Computed values

Q: What does DFT (r2SCAN) give for rock-salt BaSe (Fm-3m)?
A: The average volume per atom is 36.7 Å³ per atom.
Experimentally, BaSe (Fm-3m) has a volume of 35.94 Å³/atom (diffraction).